compound	space group	system	theory	remark	electron affinity [eV]	experimental value
orthorhombic In<sub>2</sub>AlSb<sub>2</sub>As	Imm2	(100) facet, t<sub>film</sub> = 8.8 Å	PBE	-	3.80	-
wurtzite CdTe	P6<sub>3</sub>mc	(11-20) facet, t<sub>film</sub> = 9.2 Å	HSE03	-	3.48	CdTe (cubic, F-43m): electron affinity 4.4 eV
GaSe	-	neutral selenium vacancy defect (Vac<sub>Se</sub>) in a sheet, 36 atoms/cell	LDA	doubtful	4.68	-
alpha-GeSe	Pnma	sheet, number of layers: 3	PBE	-	3.61	GeSe (Pnma): electron affinity 4.27 eV (ionisation energy less the band gap)
rock-salt AgCl	Fm-3m	(001) facet, t<sub>film</sub> = 10.9 Å	r²SCAN	-	4.01	AgCl (Fm-3m): electron affinity 3 eV
SnPbS2	P4/mmm	(110) surface, 11.7 Å film	r²SCAN	-	3.03	-
stishovite (SiO<sub>2</sub>)	-	(101) facet, t<sub>film</sub> = 9.0 Å	rVV10	-	3.46	SiO2 (amorphous): electron affinity 0.9 eV (300 K, approximate)
trigonal MgCd<sub>2</sub>Te<sub>3</sub>	P3m1	(11-20) facet, t<sub>film</sub> = 9.3 Å	HSE06	-	3.54	-